DFT results

ZrTa$_3$Ga$_2$ [Fmm2] was studied in DFT (r2SCAN), where its near-Fermi-level density of states (DOS, window half-width ≈ 0.2 eV) equals 0.483 states/eV per atom. Within vdW-DF-cx, LaFeIrGa2 [I-4m2] (on the lattice of LaFeIrSi2) is found to have a near-Fermi-level density of states (DOS, window half-width ≈ 0.2 eV) of 0.969 states/eV per atom, a spin polarisation of the electronic states near the Fermi level of -49.35 % and a maximum atom-resolved spin moment of 1.750 Bohr magnetons. Within DFT (r2SCAN), In4NP2Sb [P3m1] is found to have a near-Fermi-level density of states (DOS, window half-width ≈ 0.2 eV) of 0.111 states/eV per atom. In experiments on unstrained FeAl (Pm-3m), the ordered moment is 0 μB (for Fe). Within DFT (PBEsol), B2 iron monoaluminide (+1.5% shear strain between [001] and [110]) is found to have a near-Fermi-level density of states (DOS, window half-width ≈ 0.2 eV) of 1.106 states/eV per atom, an average band velocity magnitude at E$_F$ of 3.146 10⁵ m/s, a spin polarisation of the electronic states near the Fermi level of -72.45 %, a maximum atom-resolved spin moment of 0.706 Bohr magnetons, an E(ε) − E(0) of 1.206 meV/atom and a shear stress of 2.264 GPa.